Computed values

compound  symmetry  system  functional  remark  result  experiment
RuCuZn2  #221  -  rMS-RPBEl  -  magnetic moment 0.08 μB per atom  -
SrMg5Bi4  #164  -  LDA  doubtful: the gap is so narrow that the bands may be crossed or inverted  calculated Eg (direct) 0.125 eV  -
ScCr2Ge2  #139  -  r2SCAN  -  volume 16.8 Å³ per atom  -
Hf2NbSnS8  P2/m  -  r2SCAN+D3(BJ)  -  DOS near EF (about ±0.4 eV) 0.264 states/eV per atom; G_Hill 26.32 GPa; isotropic Young's modulus in the Voigt–Reuss–Hill (VRH) scheme 64.43 GPa; ν_VRH 0.224  -
Cu3Se2  R32  on the lattice of Pd3Se2  SevenNet-l3i5 (machine-learned potential)  -  G_Hill 13.11 GPa; isotropic Young's modulus in the Voigt–Reuss–Hill (VRH) scheme 34.28 GPa; elastic stiffness constant C11 53.87 GPa; elastic stiffness constant C12 18.60 GPa; elastic stiffness constant C13 21.69 GPa; elastic stiffness constant C33 38.17 GPa  -
C3S8  #2  -  HISS  -  calculated Eg (direct) 3.026 eV  -
Hf2SnS4Se2  #156  -  SevenNet-l3i5+D3(BJ) (machine-learned potential)  -  E_form -1.22 eV per atom  -
Zn2TiSe4  #121  -  SevenNet-0 (machine-learned potential)  -  bulk modulus B 25 GPa  -
ZrNbCAs  P63mc  -  r2SCAN  -  volume 15.3 Å³ per atom  -
In2PbC  #194  lattice fixed to that of In2SnC  BEEF-vdW  -  DOS near EF (about ±0.2 eV) 0.315 states/eV per atom  -
Y3Pt4As4  Immm  -  r2SCAN  -  volume 19.7 Å³ per atom  -
CdZrN2  #141  -  LDA  -  min. optical phonon freq. at Γ (imag. as negative) -56.11 cm⁻¹  -
LiS  P63/mmc  +4.5% biaxial strain in the (0001) plane  HSE06  -  calculated Eg (direct) 2.594 eV; hole conductivity effective mass (directional harmonic mean) 0.867 m_e; E(ε) − E(0) 19.09 meV per atom; average in-plane stress (tensile positive) 3.884 GPa  -
matlockite-type CaFCl  -  under biaxial strain of +2.4% in the (001) plane  DD-r2SCANH  -  calculated Eg (direct) 9.240 eV  -
InAl4P4Sb  #160  -  r2SCAN  -  E_form -0.53 eV per atom  -
MnFe2MgN  #123  under biaxial strain of +2% in the (001) plane  SOGGA  -  volume 10.9 Å³ per atom  -
Ag4InGa  #63  -  HSE06  -  calculated band gap 0.00 eV  -
LaNa3Se3  #148  -  r2SCAN  -  hole conductivity effective mass (directional harmonic mean) 0.957 m_e; median photon energy hν for optical transitions 5.732 eV  -
KMoOsO6  #149  -  CHGNet 0.3.0 (machine-learned potential)  -  volume 15.9 Å³ per atom  -
Pb3Si3N8  #174  under biaxial strain of -1.6% in the (0001) plane  r2SCAN  -  calculated band gap 0.45 eV  -
UAsS  #139  -  SevenNet-l3i5 (machine-learned potential)  -  volume 20.1 Å³ per atom  UAsS (P4/nmm): volume 20.18 Å³/atom (diffraction)
Ni3Al5  #12  under biaxial strain of -1.5% in the (001) plane  EAM (force field)  -  volume 12.6 Å³ per atom  -
Al5PAs3Sb  Imm2  on the lattice of Ga5PAs3Sb  PBEsol  doubtful  hole conductivity effective mass (directional harmonic mean) 0.264 m_e  -
LaYScAlO6  R3  -0.5% uniaxial strain along [11-20]  r2SCAN+rVV10  -  volume 12.3 Å³ per atom  -
InGeSb  R3m  -  HSE06  -  DOS near EF (about ±0.2 eV) 0.304 states/eV per atom; ⟨vF⟩ 8.290 10⁵ m/s  -
Ru2PdNi3GeSi2  #38  Amm2 atomic arrangement with 67% mixed pairs  SOGGA  -  DOS near EF (about ±0.4 eV) 0.609 states/eV per atom  -
Cs2InH4F  #123  -  r2SCAN  -  volume 22.9 Å³ per atom  -
SrPt4Sn  #216  -  PBEsol  -  E_form -0.57 eV per atom  -
Ba3SrAu2O  #1  -  MACE-MPA-0 (machine-learned potential)  -  G_Hill 11.76 GPa; isotropic Young's modulus in the Voigt–Reuss–Hill (VRH) scheme 30.97 GPa; ω_max(Γ) of the simulation cell 297.3 cm⁻¹; ΔE relative to the Immm configuration 20.09 meV per atom; ν_VRH 0.317; polycrystalline P-wave velocity 2.617 km/s  -
Nb2Mn3Co  R-3m  -  PBEsol  -  DOS near EF (about ±0.2 eV) 1.112 states/eV per atom  -
Re3S4Se2  #156  -  rSCAN  -  DOS near EF (about ±0.2 eV) 0.905 states/eV per atom  -
NiSe2  #186  -  mTASK  -  DOS near EF (about ±0.2 eV) 0.379 states/eV per atom  -